Crystal; Symmetry; Theory; Remark; Theoretical bandgap energy [eV]; observed
Ba2Cu2PaSe5; No. 12; HSE06; -; 1.36; -
WS2; No. 187; HSE06; -; 1.68; WS2 (P-6m2): optical gap 2.01 eV (film, 1 layer, A exciton absorption peak)
PtAg4Zn5; No. 123; r2SCAN; -; 0.00; -
Ca2Au6Sn; P-3m1; HSE06; -; 0.00; -
CrNiPd14; Amm2; r2SCAN; -; 0.00; -
Cs3Nb2S11; No. 14; HSE06; -; 2.39; -
AuSc6S4; No. 63; HSE06; -; 0.00; -
vacancy-ordered double perovskite Cs2HfBr6; -; HSE06; -; 4.38; -
NdCrO4Cl; No. 12; HSE06; 4f levels left out; 2.71; -
BaHf(PO4)2; No. 147; HSE06; -; 6.94; -
ScPdAl; No. 62; r2SCAN; -; 0.00; -
Bi2Sn5S8; No. 164; HSE06; -; 0.19; -
C6H7ClN2O2; P-1; r²SCAN+rVV10; -; 3.22; -
RbAmS4; No. 125; r²SCAN+rVV10; -; 0.00; -
Ba3Tb2IrO9; No. 164; HSE06; 4f levels left out; 1.94; -
Ag3ScF6; P6322; HSE06; -; 3.65; -
GdNi7O12; No. 204; HSE06; -; 0.00; -
RbNa2AcCl6; R3; HSE06; -; 6.48; -
rhombohedral LaFeO3; No. 167; HSE06; -; 3.73; -
Rb2Na3IO6; No. 12; HSE06; -; 3.97; -
Cs2CePd3F12; No. 166; HSE06; -; 3.11; -
K2Fe(SO4)F3; Pbcn; HSE06; -; 4.08; -
KCoTc2O8; No. 147; HSE06; -; 0.00; -
ZrNb2P; Cmcm; r2SCAN; -; 0.00; -
Ca4NdO(BO3)3; Cm; r2SCAN; 4f levels left out; 5.02; -
quadruple perovskite LuCu3Fe4O12; -; HSE06; -; 2.04; -
CrPt12Sn3; No. 123; r2SCAN; -; 0.00; -
CaNi2P2; No. 129; HSE06; -; 0.00; -
LuAuSi; P-6m2; HSE06; -; 0.00; -
Na2FeU2(C2O4)6·4H2O; No. 2; HSE06; -; 2.18; -
Th3Bi2N2; No. 12; HSE06; -; 0.00; -
Sn2OF2; C2/m; r²SCAN+rVV10; -; 2.57; -